{"compound": "BeCd2Zn2S5", "space_group": "Imm2", "method": "r²SCAN", "calculated lowest direct band-gap energy E_dir [eV]": 2.261}
{"compound": "ferroelectric orthorhombic ZrO2", "system": "shear strain of +1.2% between the [001] and [010] directions", "method": "HSE", "calculated lowest direct band-gap energy E_dir [eV]": 5.631, "measured": "unstrained ZrO2 (monoclinic, P21/c): smallest direct gap 5.3 eV (electron energy loss spectroscopy)"}
{"compound": "CdBe3SeTe3", "space_group": "Amm2", "method": "evGW0@r²SCAN", "calculated lowest direct band-gap energy E_dir [eV]": 3.076}
{"compound": "Mg2Cd2HgTe5", "space_group": "Imm2", "method": "HISS", "calculated lowest direct band-gap energy E_dir [eV]": 2.134}
{"compound": "Ba2LaTaO6", "space_group": "C2/m", "method": "DSH", "calculated lowest direct band-gap energy E_dir [eV]": 6.434}
{"compound": "In3GaSe2S2", "space_group": "R3m", "system": "at 6 GPa", "method": "TASK", "calculated lowest direct band-gap energy E_dir [eV]": 1.931}
{"compound": "NbOsAs", "space_group": "F-43m", "method": "HSE12", "calculated lowest direct band-gap energy E_dir [eV]": 2.474, "Hill shear modulus [GPa]": 90.49, "E_Hill [GPa]": 240.2, "elastic stiffness coefficient c11 [GPa]": 331.2, "elastic stiffness coefficient c12 [GPa]": 181.9, "elastic stiffness coefficient c44 [GPa]": 102.9}
{"compound": "LiYSSe", "space_group": "R3m", "method": "WC", "calculated lowest direct band-gap energy E_dir [eV]": 2.732}
{"compound": "Ga3Al2PAs4", "space_group": "R3m", "system": "uniaxially strained by -0.8% along [11-20]", "method": "HSE", "calculated lowest direct band-gap energy E_dir [eV]": 1.930, "E_strain [meV/atom]": 0.566, "uniaxial stress (tension positive) [GPa]": -1.012}
{"compound": "In4GaP4As", "space_group": "I-4m2", "method": "DSH", "calculated lowest direct band-gap energy E_dir [eV]": 1.312}
{"compound": "ThOF2", "space_group": "Pmmn", "method": "HSE", "calculated lowest direct band-gap energy E_dir [eV]": 6.504}
{"compound": "LaCoH6", "space_group": "R-3m", "system": "biaxial ε_∥ = -1.5%, (0001) plane", "method": "HSE", "calculated lowest direct band-gap energy E_dir [eV]": 3.420}
{"compound": "rhombohedral KNbO3", "space_group": "R3m", "system": "+0.75% uniaxial strain along [1-100]", "method": "HSE", "remark": "doubtful: the cells may differ in a second way, such as a distortion that only some of them made, so their differences needn't come from the stated change", "calculated lowest direct band-gap energy E_dir [eV]": 4.613}
{"compound": "InAl2BP4", "space_group": "R3m", "system": "at 4 GPa", "method": "sX-LDA", "calculated lowest direct band-gap energy E_dir [eV]": 0.429}
{"compound": "TlAsF6", "space_group": "R-3", "system": "biaxial ε_∥ = -3%, (11-20) plane", "method": "HSE", "calculated lowest direct band-gap energy E_dir [eV]": 6.148}
{"compound": "BiGaSeO6", "space_group": "P312", "system": "lattice fixed to that of BiGaTeO6", "method": "RS-DDH", "calculated lowest direct band-gap energy E_dir [eV]": 3.173}